DFT-PBEsol gives monoclinic Zn4MgCaAs4 (P2/m) (+1.5% shear, axes [100] and [010]) a lowest zone-center optical phonon frequency (negative if imaginary) of 59.59 cm^-1.
DFT-PBE gives triclinic In3AlSc2N6 (P1) (under biaxial strain of +0.75% in the (010) plane) a lattice parameter a of 6.064 Å, a unit cell dimension b of 6.013 Å, a unit cell dimension c of 6.576 Å, a crystal density of 5.147 g/cm³, a mean nearest-neighbour distance of 2.041 Å and a shortest In–neighbor distance in the first coordination shell of 2.146 Å.
PBE+D3(BJ) predicts that α-TiNBr (Pmmn) (-1.5% strain applied along the [001] axis) (remark: without LO-TO splitting) has a highest phonon wavenumber at q = 0 (without LO–TO splitting) of 641 cm^-1.
LDA (VWN) gives orthorhombic BN (Fmm2) (+1.2% strain applied along the [100] axis) a conduction-band effective mass of 0.47 m_0.
DFT-PBE predicts that tetragonal Zr2CaBaO6 (P4/mmm) has a crystal density of 5.173 g/cm³, a mean nearest-neighbour distance of 2.250 Å, a lattice parameter a of 4.183 Å, a unit cell dimension c of 8.362 Å and a minimum nearest-neighbour distance for Zr of 2.046 Å.
optB88-vdW predicts that CsCl-type YMg has a volume per atom of 27.6 Å^3/atom. In the lab, it shows a volume of 27.65 Å³/atom (diffraction).
DFT-PBE gives RuCoIr2Si8 (P2/m) (-1.5% uniaxial strain along [010]) a density of states within about 0.4 eV of the Fermi energy of 0.430 states/eV per atom, an E(ε) − E(0) of 0.533 meV per atom and a uniaxial normal stress (compression negative) of -0.778 GPa.
hybrid DFT (HSE06) gives a sheet of Fe2AsI (+0.5% in-plane uniaxial strain perpendicular to the shortest lattice vector) a calculated band gap of 0.00 eV.
PET-OMat-S (machine-learned potential) predicts that α-LiFeO2-type InLiO2 (under biaxial strain of +2.4% in the (001) plane) has an E(ε) − E(0) of 8.017 meV per atom and an average in-plane stress (tensile positive) of 4.335 GPa.
r2SCAN+rVV10 gives trigonal Cr5Se8 (P-3m1) (P = 2 GPa) a magnetization M of 1.08 μB per atom.
DFT-PBE gives rhombohedral ordered Cd0.5Zn0.5Se (R3m) an elastic constant C33 of 91.03 GPa, an elastic constant C44 of 17.19 GPa, a Hill-averaged Poisson ratio of 0.325, an isotropic aggregate V_P of 3.782 km/s, a polycrystalline transverse sound velocity of 1.926 km/s and a Debye temperature from elastic constants of 215.3 K.
DFT-PBE gives tetragonal CoNi2GeAl2 (P4mm) (-2.4% strain applied along the [110] axis) a volume per atom of 12.1 Å^3/atom.
DFT-PBE predicts that orthorhombic Co5Fe6V (Cmmm) (remark: doubtful) has an E_f of -0.07 eV per atom.
DFT-PBE gives hexagonal Ag6BSi2 (P-62m) a density of states within about 0.2 eV of the Fermi energy of 0.312 states/eV per atom.
DFT (r2SCAN) predicts that orthorhombic TlAgTe (Pnma) has a bulk modulus K of 39 GPa.
DFT (LDA) gives InH2F (P4/mmm) (+0.75% uniaxial strain along [001]) a volume per atom of 15.0 Å^3/atom.
DFT (r2SCAN) predicts that Nb3TaO8 (C222) (-1% biaxial strain in the (100) plane) has a largest Nb–ligand distance in the first coordination shell of 2.215 Å and a strain component in the direction normal to (100) of 0.742 %.
DFT (LDA) gives HfZr2S6 (P-3m1) (remark: doubtful: it includes the strain energy of another functional's geometry) an E_f of -1.51 eV per atom.
EAM (force field) gives rhombohedral NiAl (R-3m) (under biaxial strain of +3% in the (0001) plane) a volume per atom of 12.7 Å^3/atom. In the lab, unstrained NiAl (Pm-3m) shows a volume of 11.96 Å³/atom (diffraction).
DFT (r2SCAN) gives tetragonal ScPO4 (I-4) (under biaxial strain of +1.6% in the (001) plane) a calculated minimum vertical band gap of 5.654 eV.
B3PW91 predicts that cubic perovskite SnCsI3 ((111) biaxial strain, ε_∥ = -2.4%, ε_⊥ = 0) has a calculated band gap of 0.00 eV.
DFT-PBEsol gives trigonal AlIn7P3Sb5 (P3m1) (under biaxial strain of +0.8% in the (0001) plane) a volume per atom of 30.4 Å^3/atom.
LDA (VWN) predicts that trigonal AgYOTe (P3m1) has a calculated band gap of 0.00 eV.
DFT (r2SCAN) gives monoclinic Pb3Fe2O8 (C2) a maximum atom-resolved spin moment of 3.800 μ_B.
DFT-PBEsol gives monoclinic HgCs2I4 (P2_1) a volume per atom of 47.5 Å^3/atom. In the lab, HgCs2I4 (P21) shows a volume of 50.80 Å³/atom (diffraction).
PET-OMat-S (machine-learned potential) gives Ta4AlC3 (P63/mmc) a volume per atom of 12.9 Å^3/atom. In experiments on Ta4AlC3 (P63/mmc), the volume is 12.64 Å³/atom (293 K, diffraction).
DFT (r2SCAN) predicts that a sheet of WS2 (-0.8% equibiaxial in-plane strain) has an E(ε) − E(0) of 2.415 meV per atom and a mean in-plane 2D stress (positive = tensile) of -1.582 N/m.
DFT-PBEsol predicts that HfTi4N5 (Immm) (at 4 GPa) has a calculated band gap of 0.00 eV.
DFT (LDA) predicts that cubic perovskite CsCaF3 (Pm-3m) (-1% biaxial strain in the (001) plane) has an E(ε) − E(0) of 1.659 meV per atom and an average in-plane stress (tensile positive) of -1.566 GPa.
GFN1-xTB (tight binding) predicts that tetragonal GaAl2As3 (I-4m2) (under biaxial strain of +3% in the (110) plane) has a lowest zone-center optical phonon frequency (negative if imaginary) of 58.02 cm^-1.
WC predicts that trigonal VTaN2 (P3m1) (-2% strain applied along the [0001] axis) has a density of states within about 0.4 eV of the Fermi energy of 0.548 states/eV per atom.
DFT-PBE gives CdHgSe2 (P3m1) (-1.2% uniaxial strain along [1-100]) a ⟨ε_⊥⟩ of 0.428 %.